DFT results

compound & symmetry & case & theory & remark & result & measured \\
\hline
BaPtP$_{2}$ & P2/m, #10 & neutral vacancy on the phosphorus sublattice, 32-atom cell & r2SCAN meta-GGA & - & mean radial displacement of the defect's first coordination shell (positive outward) -0.007 Å; maximum host-atom displacement 0.316 Å & - \\
SrNi2Sb2 & P4/nmm & neutral Sr vacancy, 30-atom cell & HSE06 hybrid DFT & - & electronic density of states near the Fermi level (within about 0.4 eV) 0.447 states/eV per atom & - \\
HfTeSe4 & P2/m & sheet, 2 layers & LAK & - & electron effective mass 0.19 m₀ & - \\
Mg$_{5}$AgSn$_{4}$ & P4/mmm, #123 & neutral hydrogen at an interstitial site, 40-atom cell & optB88-vdW & - & electronic density of states near the Fermi level (within about 0.4 eV) 0.396 states/eV per atom & - \\
La$_{5}$FeAg$_{2}$(010) surface & Pbam, #55 & 6.1 Å film & HISS+SOC & - & electron work function 3.11 eV & - \\
Sr$_{2}$SnSbP & Cm, #8 & - & PET-OMat-S (machine-learned potential) & - & E$_{f}$ -0.75 eV per atom & - \\
ordered W$_{1.5}$Mo$_{1.5}$Al(10$\bar{1}$0) surface & R32, #155 & 6.0 Å film & HSE06 hybrid DFT & - & calculated electronic band gap 0.00 eV & - \\
UCuBi$_{2}$(100) surface & P4/nmm, #129 & 6.8 Å film & r2SCAN meta-GGA & not the ground state & electron work function 3.95 eV & - \\
Cs$_{2}$TeO$_{2}$F$_{4}$(010) surface & C2/m, #12 & 6.3 Å film & SevenNet-l3i5 (machine-learned potential) & - & E$_{surf}$ 0.15 J/m² & - \\
MgNiSi & P4/nmm & Au substituting for Ni, 1 in 8 & r2SCAN meta-GGA & - & electronic density of states near the Fermi level (within about 0.4 eV) 0.476 states/eV per atom & - \\
Mg2GeO4 & Fd-3m & - & mTASK & - & electron effective mass 0.39 m₀ & - \\
RbInPo(110) surface & Cmcm, #63 & 8.9 Å film & MS0 & - & EA 3.68 eV & - \\
Ag$_{3}$Cu$_{2}$ & P4/nmm, #129 & - & r2SCAN+D3(BJ)-ATM & - & E$_{f}$ 0.05 eV per atom & - \\
AgSn5 & Fmmm & In substituting for Ag, 1 in 4 & rev-vdW-DF2 & doubtful: it includes the strain energy of another functional's geometry & substitution energy E$_{sub}$ 0.11 eV & - \\
Ni2Cu3Al3 & P-62m & Zn substituting for Al, 1 in 9 & r2SCAN+SOC & doubtful: it includes the strain energy of another functional's geometry & substitution energy E$_{sub}$ 0.75 eV & - \\
HfIrCu$_{4}$ & F$\bar{4}$3m, #216 & neutral hydrogen at an interstitial site, 24-atom cell & r2SCAN meta-GGA & - & maximum host-atom displacement 0.121 Å & - \\
Sr$_{2}$MgS$_{3}$ & P$\bar{3}$m1, #164 & - & TASK & - & electron effective mass 0.44 m₀ & - \\
AgCu(11$\bar{2}$0) surface & R$\bar{3}$m, #166 & 4.1 Å film & rMS-RPBEl & - & electronic density of states near the Fermi level (within about 0.2 eV) 0.298 states/eV per atom & - \\
SrCa$_{2}$Mg$_{2}$Ga$_{2}$ & R$\bar{3}$m, #166 & - & GGA-PBEsol & - & electronic density of states near the Fermi level (within about 0.2 eV) 0.467 states/eV per atom; polycrystalline shear modulus in the Voigt-Reuss-Hill approximation 23.15 GPa; Hill Young's modulus E$_{H}$ 55.49 GPa; elastic tensor component C$_{11}$ 72.38 GPa; elastic tensor component C$_{12}$ 21.10 GPa; elastic tensor component C$_{13}$ 15.73 GPa & - \\
MgAuZn2 & I4/mmm & - & mBEEF & - & calculated electronic band gap 0.00 eV & - \\
rock-salt CaO & Fm-3m & H substituting for O, 1 in 27 & r2SCAN+D3(BJ)-ATM & - & calculated maximum gap around the Fermi energy 4.245 eV; calculated highest occupied to lowest unoccupied eigenvalue gap 0.000 eV & undoped CaO (Fm-3m): band gap = 6.9 eV (direct, optical) \\
V$_{6}$RhCu & Pm$\bar{3}$, #200 & neutral vanadium-on-copper antisite defect, 32-atom cell, from the pure elements & GGA-PBEsol & - & formation enthalpy -0.38 eV & - \\
ZnO2 & Pa-3 & Pb substituting for Zn, 1 in 16 & DD-r2SCANH & - & calculated maximum gap around the Fermi energy 5.138 eV; calculated highest occupied to lowest unoccupied eigenvalue gap 5.138 eV & ZnO2 (Pa-3): band gap = 4.5 eV (nanostructure, optical measurement) \\
A15 Ta$_{3}$Au & - & hafnium substitutional on tantalum, 1 in 24 & r2SCAN meta-GGA & - & substitution energy E$_{sub}$ -0.39 eV & - \\
La$_{2}$AgSn$_{2}$(100) surface & P4/mbm, #127 & 7.6 Å film & HSE06 hybrid DFT & - & electronic density of states near the Fermi level (within about 0.2 eV) 0.595 states/eV per atom & - \\
VMoMnFeAl(11$\bar{2}$0) surface & R3m, #160 & 4.1 Å film & HISS & - & electronic density of states near the Fermi level (within about 0.2 eV) 0.569 states/eV per atom & - \\
C15 NbCo$_{2}$ & - & arsenic substitutional on cobalt, 1 in 16 & HSE06 hybrid DFT & - & substitution energy E$_{sub}$ -2.94 eV & - \\
CaMnSb2 & P4/nmm & (100) surface, 10.7 Å film & rev-vdW-DF2 & not the ground state & net spin moment 0.64 μB/atom & - \\
MnIr$_{8}$ & I4/mmm, #139 & - & GGA-PBEsol & - & a-axis length 8.071 Å; lattice parameter c 3.801 Å & - \\
Rb$_{2}$TiF$_{5}$ & P4/mmm, #123 & tin substitutional on titanium, 1 in 4 & TM & - & electronic density of states near the Fermi level (within about 0.4 eV) 0.215 states/eV per atom; spin polarization near E$_{F}$ 99.27 %; total magnetization of the cell 2 Bohr magnetons; largest local magnetic moment (spin contribution) 0.685 Bohr magnetons & - \\
orthorhombic tungsten diphosphide(100) surface & - & 4.7 Å film & HISS & - & calculated electronic band gap 0.00 eV & bulk WP2 (Cmc21): band gap = 0 eV (a metal, no gap) \\
Ni$_{2}$AgAl$_{3}$ & P4/mmm, #123 & - & GGA-PBEsol & - & volume 13.1 Å^3/atom & - \\